DFT results

## Pb4STe3 in P4/mmm, -1% uniaxial strain along [001]
GFN1-xTB (tight binding) results
volume per atom: 28.3 Å3/atom

## chalcopyrite MgGeP2, under 3 GPa pressure
DFT-PBEsol results
volume per atom: 21.1 Å3/atom

## tetragonal Au in I4/mmm, #139
EAM (force field) results
volume per atom: 17.2 Å3/atom
experiment: Au (Fm-3m): volume 16.88 Å³/atom (293 K, diffraction)

## trigonal Ga6NP5 in P3m1, #156
GFN1-xTB (tight binding) results
volume per atom: 21.0 Å3/atom

## hexagonal Cd2WVN4 in P-6m2, #187
DFT-PBEsol results
volume per atom: 11.0 Å3/atom

## trigonal HfSn2ZrSe8 in P3m1, #156
rev-vdW-DF2 results
volume per atom: 25.8 Å3/atom

## monoclinic Ca4H6BrCl in C2/m, #12, uniaxial [010] strain of +3%
SevenNet-0 (machine-learned potential) results
volume per atom: 14.8 Å3/atom

## tetragonal Ta2Ru5Co in P4/mmm, #123
DFT-r2SCAN results
volume per atom: 14.1 Å3/atom

## Te in Pm-3m, at 1.5 GPa
WC results
volume per atom: 30.6 Å3/atom
experiment: Te (P3221) at ambient pressure: volume 33.77 Å³/atom (diffraction)

## orthorhombic ZrV2C in Cmcm, #63, -2.4% (010) biaxial strain
DFT-r2SCAN results
volume per atom: 12.5 Å3/atom

## MoF6 in P-31m, at 1 GPa
r²SCAN+D3(BJ) results
volume per atom: 12.9 Å3/atom
experiment: MoF6 (Pnma) at ambient pressure: volume 14.84 Å³/atom (diffraction)

## AgCuInGaSe4 in I-4
DFT-r2SCAN results
volume per atom: 24.7 Å3/atom

## orthorhombic Ca2BiInS5 in Cmc21, #36, under 4 GPa pressure
DFT-HSE06 results
volume per atom: 22.0 Å3/atom

## Mo5Ni4 in I4/mmm
DFT-r2SCAN results
volume per atom: 13.3 Å3/atom

## trigonal Au5Ag4Sb in P3m1, #156, under 16 GPa pressure
DFT-HSE06 results
volume per atom: 18.3 Å3/atom

## C11b MoGe2
DFT-PBEsol results
volume per atom: 14.8 Å3/atom
experiment: MoGe2 (Pnma): volume 15.65 Å³/atom (diffraction)

## trigonal Fe3CoPdMn in P3m1, #156
DFT-r2SCAN results
volume per atom: 12.8 Å3/atom

## 2H-NbS2 in P63/mmc, -2% uniaxial strain along [11-20]
r²SCAN+D3(BJ) results
volume per atom: 18.9 Å3/atom

## monoclinic C5H5Cl3Zr in P21/m, #11, under 1.5 GPa pressure
rVV10 results
volume per atom: 13.4 Å3/atom

## Na2ScPSe2S2 in P2/m
optPBE-vdW results
volume per atom: 21.5 Å3/atom

## cubic Hg4P6N12O in I-43m, #217
DFT-r2SCAN results
volume per atom: 13.0 Å3/atom

## tetragonal Pu2Pt2Sn in P4/mbm, #127
DFT (LDA) results
volume per atom: 20.9 Å3/atom

## hexagonal BaRh2Sn in P63/mmc, #194, -2% (10-10) biaxial strain
DFT-HSE06 results
volume per atom: 23.8 Å3/atom

## Mo2WTe6 in C2/m
rev-vdW-DF2 results
volume per atom: 26.2 Å3/atom